RhTeCl (C2/m), +2.4% shear deformation between [001] and [010] by r2SCAN+rVV10 → calculated lowest direct band-gap energy E_dir 0.989 eV [measured: unstrained RhTeCl (C2/m): band gap 0.7 eV (295 K, transmission EELS excitation onset)]
MgGeTeO6 (P312) by MN15 → calculated lowest direct band-gap energy E_dir 6.889 eV
ScHSSe (Cmc21), +3% biaxial strain in (010), no Poisson relaxation by HSE06+D3(BJ) → calculated lowest direct band-gap energy E_dir 2.532 eV, optical transition energy (median) 6.055 eV
N-Nb2O5 (C2/m), +3% biaxial strain in the (100) plane, other dimensions held by HISS → calculated lowest direct band-gap energy E_dir 4.262 eV, m_h* (harmonic average over directions) 8.690 mₑ [measured: unstrained Nb2O5 (orthorhombic, Pbam): band gap 3.5 eV]
melilite-type Sr2MnGe2OS6, AFM, alternating (100) planes by HISS → calculated lowest direct band-gap energy E_dir 4.085 eV, maximum spin magnetic moment on a single atom 4.471 μ_B [measured: Sr2MnGe2OS6 (P-421m): band gap 3.51 eV (optical)]
Ag4Fe2Sn2Se7S (Pm), P = 4 GPa by HSE06 hybrid DFT → calculated lowest direct band-gap energy E_dir 1.273 eV, maximum spin magnetic moment on a single atom 3.463 μ_B
C6H4BCl3N2Se (C2/m), P = 6 GPa by rVV10 → calculated lowest direct band-gap energy E_dir 1.146 eV
gallium niobate (GaNbO4) (C2/m), biaxially strained by +4.5% in the (001) plane by GLLB-SC → calculated lowest direct band-gap energy E_dir 6.006 eV
Ca2Se3 (P-1) by DFT-LDA → calculated lowest direct band-gap energy E_dir 0.866 eV
SiC2N4 (Pn-3m), biaxially strained by +1.2% in the (111) plane by DD-PBE0 (remark: doubtful: the step to a band edge, which was taken from another method's bands, may not hold here) → calculated lowest direct band-gap energy E_dir 7.279 eV
Li2Ti7Nb6O30 (P3), uniaxial [1-100] strain of -4.5% by DD-PBE0 → calculated lowest direct band-gap energy E_dir 4.161 eV
Te2Se (P63mc), +3% uniaxial strain along [0001], other dimensions held by HSE06+D3 → calculated lowest direct band-gap energy E_dir 0.999 eV, energy difference ΔE with respect to the unstrained lattice 1.423 meV atom⁻¹, uniaxial stress (+ tensile, − compressive) 0.526 GPa
LiScHf2O6 (R3) by HSE06 hybrid DFT → calculated lowest direct band-gap energy E_dir 6.494 eV
NiAs-type magnesium telluride (P63/mmc), +4.5% biaxial strain in (0001), no Poisson relaxation by DFT (PBEsol) → calculated lowest direct band-gap energy E_dir 1.054 eV [measured: unstrained MgTe (zincblende, F-43m): band gap 3.4 eV (direct, low temperature)]
AlSbSe (P21/m), lattice parameters set to AlAsSe values by MS2 → calculated lowest direct band-gap energy E_dir 1.405 eV
NbVO5 (P4/nmm) by LDA+U → calculated lowest direct band-gap energy E_dir 1.821 eV
C10F22 (P-1) by SOGGA → calculated lowest direct band-gap energy E_dir 5.387 eV
WRe2S2Se4 (Cm) by HSE06+D3(BJ) → calculated lowest direct band-gap energy E_dir 1.002 eV
zinc antimonate (ZnSb2O6) (C2/m), P = 20 GPa by HSE06 hybrid DFT → calculated lowest direct band-gap energy E_dir 3.198 eV, m_h* (harmonic average over directions) 1.133 mₑ [measured: ZnSb2O6 (P42/mnm) at ambient pressure: band gap 3.35 eV (powder, UV-vis diffuse reflectance)]
MgB2GeO6 (R-3) by GW (G0W0 from r2SCAN) → calculated lowest direct band-gap energy E_dir 7.885 eV
MgO (R3m) by rMGGAC → calculated lowest direct band-gap energy E_dir 4.546 eV [measured: MgO (rocksalt, Fm-3m): band gap 7.77 eV (300 K)]
YHfNO2 (I212121) by TASK → calculated lowest direct band-gap energy E_dir 4.202 eV
LaBiCu2O4 (P-3m1) by WC → calculated lowest direct band-gap energy E_dir 1.491 eV
body-centered cubic argon by HSE06+D3 → calculated lowest direct band-gap energy E_dir 10.18 eV, energy relative to fcc 3.76 meV atom⁻¹ [measured: Ar (Fm-3m): band gap 14.16 eV (limit of the j=3/2 exciton series)]